First-principles data

Calculations on monoclinic Na2Sr2Ti4VSi2O20P [No. 5] with G₀W₀@r2SCAN yield a smallest vertical quasi-particle gap at the G₀W₀ level with an r²SCAN reference of 5.27 eV and an E_g,dir − E_g (G0W0 on r2SCAN) of 0.11 eV.
In the lab, NaAsS2 (P21/c) shows a band gap of 2.23 eV. Calculations on monoclinic NaAsS2 [No. 15] (start: r²SCAN) with G₀W₀@r2SCAN yield a smallest vertical quasi-particle gap at the G₀W₀ level with an r²SCAN reference of 2.61 eV and an E_g,dir − E_g (G0W0 on r2SCAN) of 0.14 eV.
When TlCl (Pm-3m) is measured, the smallest direct gap is 3.42 eV. With G₀W₀@r2SCAN, we obtain for TlCl [Pm-3m] (start: r²SCAN) a smallest vertical quasi-particle gap at the G₀W₀ level with an r²SCAN reference of 3.64 eV and an E_g,dir − E_g (G0W0 on r2SCAN) of 0.00 eV.
With G₀W₀@r2SCAN, we obtain for NaLi4InO4 [P2/m] (start: r²SCAN) a smallest vertical quasi-particle gap at the G₀W₀ level with an r²SCAN reference of 5.84 eV and an E_g,dir − E_g (G0W0 on r2SCAN) of 0.10 eV.